SrRh in Pm3̄m, no. 221
functional: GGA-PBE
magnetization M: 0.00 μB per atom

LiTi₂O₄ in Imm2, no. 44, element: Li
functional: the filling of voids (a learned potential's choice of filling)
inserted Li per f.u.: 1

Ca2VO4 in Fd-3m
functional: r²SCAN
remark: the magnetic order is undecided
site magnetic moment (max.): 0.74 μ_B
magnetisation μ0M: 0.00 T
energy of the lowest non-ferromagnetic order relative to the ferromagnetic state: 0.0 meV per magnetic atom

Ce2Os3Ir in P63/mmc
functional: GGA-PBE
formation energy: -0.35 eV per atom

Ag₂Se in P4/nmm, no. 129
functional: r2SCAN+D4
mean atomic volume: 23.5 Å³/atom
experimental value: Ag2Se (P212121): volume = 19.86 Å³/atom (290 K, diffraction)

HoCu₂Si₂ in I4/mmm, no. 139
functional: r²SCAN
mean atomic volume: 15.4 Å³/atom

Rb₂PO₃F in Pnma, no. 62
functional: r²SCAN
formation energy: -2.60 eV per atom

CsLiF₂ in Ima2, no. 46
functional: HSE
computed direct band gap: 8.38 eV

C₆H₄O₄S₂ in P1, no. 1
functional: r2SCAN+D4
calculated density: 1.62 g cm⁻³
formation energy ΔEcp relative to the most competing phases: 188 meV per atom

Cd₅(BO₃)₃Cl in Cm, no. 8
functional: HSE
computed direct band gap: 3.63 eV

Sr₂MnPtO₆ in Fm3̄m, no. 225
functional: r²SCAN
magnetization M: 0.36 μB per atom

Gd₂SnBr₂ in P3̄m1, no. 164
functional: r2SCAN+rVV10
formation energy: -1.50 eV per atom